Computed values

CsI (Fm3̄m), under biaxial strain of +3% in the (001) plane by HSE06@PBE -> calculated smallest valence-to-conduction band gap at the same k-point 4.780 eV [measured: unstrained CsI (Pm-3m): band gap 6.2 eV]
NbMo2ReS8 (P-6m2) by PBE+D3(BJ) -> average volume per atom 17.6 Å³ per atom
ordered In₀.₅Ga₀.₅Sb (P3m1) by DFT (PBE) (remark: without LO-TO splitting) -> highest Γ-point phonon frequency 195 cm^-1
CoO (R3m), under biaxial strain of -1% in the (0001) plane by DFT (PBEsol) -> average volume per atom 10.5 Å³ per atom [measured: unstrained CoO (Fm-3m): volume 9.71 Å³/atom (diffraction)]
alpha-quartz SiO₂, under uniaxial strain of +3% in the [0001] direction, other dimensions fixed by GLLB-SC -> electron effective mass 0.55 mₑ [measured: SiO2 (amorphous): electron mass 0.5 m_e (film, tunnelling effective mass, thermally grown thin oxide, Fowler-Nordheim tunnelling)]
Ti₃WSi₄ (Pm), under uniaxial strain of +1% in the [100] direction by PW91 -> electronic DOS in a window of about ±0.2 eV centered on the Fermi energy 0.556 states/eV per atom
TaTi4C5 (R-3m), +3% uniaxial strain along [0001] by GFN1-xTB (tight binding) -> E(ε) − E(0) 9.053 meV atom⁻¹, uniaxial stress σ (positive in tension) 10.53 GPa
Mg3CdGe2Si2N8 (P1), on the lattice of Mg3ZnGe2Si2N8 by DFT (PBEsol) -> calculated smallest valence-to-conduction band gap at the same k-point 3.026 eV
BP (P6̄m2), under biaxial strain of +1% in the (0001) plane by LDA (VWN) -> electron effective mass 0.33 mₑ [measured: unstrained BP (zincblende, F-43m): electron mass 0.67 m_e (300 K)]
InBAlN₃ (P2₁), under uniaxial strain of -3.6% in the [010] direction by WC -> calculated electronic band gap 2.38 eV
FeSe, nanosheet by DFT-LDA (remark: doubtful) -> lowest optical phonon frequency at Γ (imaginary shown as negative) 143.3 cm^-1
ZnCd₅S₆ (P3m1), under biaxial strain of +0.5% in the (0001) plane by DFT (PBEsol) -> εzz (z normal to the (0001) plane) -0.434 %
AuAlTi2O6 (Pmm2), at 5 GPa by DFT (PBE) (remark: doubtful) -> electron effective mass 1.44 mₑ
CuC₆ (P6/mmm) by DFT (PBEsol) -> formation energy from the elements 0.41 eV atom⁻¹
3R-NbS₂ (R3m) by DFT-LDA -> electronic DOS in a window of about ±0.2 eV centered on the Fermi energy 0.838 states/eV per atom, average Fermi velocity 2.638 10⁵ m/s
YCoGe5 (P4/mmm) by PET-OMat-S (machine-learned potential) -> formation energy from the elements -0.24 eV atom⁻¹
ordered GeS₀.₄Se₀.₆ (C2/m), at 1 GPa by DFT (PBE) -> calculated electronic band gap 0.00 eV
ordered Si₀.₅Ge₀.₅ (Pmm2), under biaxial strain of +3% in the (001) plane by DFT-LDA (remark: without LO-TO splitting) -> highest Γ-point phonon frequency 452 cm^-1 [measured: Si0.5Ge0.5 (diamond-type random alloy, Fd-3m): highest zone-centre phonon 490 cm⁻¹ (film, 300 K, Raman scattering)]
HfTaCN (P3m1), lattice parameters set to TaNbCN values by DFT (PBEsol) (remark: without LO-TO splitting) -> highest Γ-point phonon frequency 703 cm^-1
Pt₃TiSe₈ (C2/m) by r2SCAN meta-GGA -> electronic DOS in a window of about ±0.4 eV centered on the Fermi energy 0.256 states/eV per atom
MoHf (P6̄m2) by DFT-LDA (remark: doubtful) -> average Fermi velocity 2.805 10⁵ m/s
NiCoB₂ (P4/mmm) by r2SCAN meta-GGA -> electronic DOS in a window of about ±0.2 eV centered on the Fermi energy 0.453 states/eV per atom, average Fermi velocity 3.579 10⁵ m/s
ordered Ba₀.₅Sr₀.₅HfO₃ (P4/mmm), +4.5% shear deformation between [110] and [001] by r2SCAN meta-GGA -> calculated smallest valence-to-conduction band gap at the same k-point 4.238 eV
InLiOTe (Pmm2), under biaxial strain of +0.8% in the (001) plane by r2SCAN meta-GGA -> electronic DOS in a window of about ±0.2 eV centered on the Fermi energy 0.192 states/eV per atom, average Fermi velocity 4.347 10⁵ m/s
Zr₄CuLiSb₆ (I4̄2m), under uniaxial strain of -1% in the [110] direction by PET-OMat-S (machine-learned potential) -> average volume per atom 22.6 Å³ per atom
ordered Zr₀.₅Ti₀.₅SSe (Pm), under biaxial strain of -1.2% in the (100) plane by PBE+D3(BJ) -> distance from selenium to the furthest atom in its first coordination sphere 2.665 Å, εzz (z normal to the (100) plane) 0.605 %
VGaMg₂P₄ (I4̄), +2% biaxial (100) strain at constant perpendicular cell length by r2SCAN+D3(BJ)-ATM -> calculated smallest valence-to-conduction band gap at the same k-point 0.669 eV
Zr₂Au (I4/mmm) by WC -> electronic DOS in a window of about ±0.2 eV centered on the Fermi energy 0.527 states/eV per atom
SrNi2As2 (I4/mmm), +3% biaxial strain in the (001) plane by RPBE -> average volume per atom 19.6 Å³ per atom
Sn₂Si₅Ge₇ (Imm2), 48% unlike-species pairs, Imm2 ordering by DFT (PBE) (remark: doubtful: it includes the strain energy of another functional's geometry) -> relative energy vs. the Imm2 ordering with 29% heteroatomic pairs -5.608 meV atom⁻¹
famatinite Cu₃SbS₄, under biaxial strain of -1.5% in the (100) plane by PET-OMat-S (machine-learned potential) -> average volume per atom 19.6 Å³ per atom [measured: unstrained Cu3SbS4 (I-42m): volume 19.49 Å³/atom (diffraction)]
Ca₃AsSb (Pm3̄m), under uniaxial strain of +1.2% in the [110] direction by DFT (PBEsol) -> volumetric mass density 3.280 g/cm^3, mean nearest-neighbour (NN) spacing 2.935 Å, minimum distance from Sb to its nearest neighbors 3.811 Å, distance from antimony to the furthest atom in its first coordination sphere 3.881 Å, ⟨ε⊥⟩ -0.330 %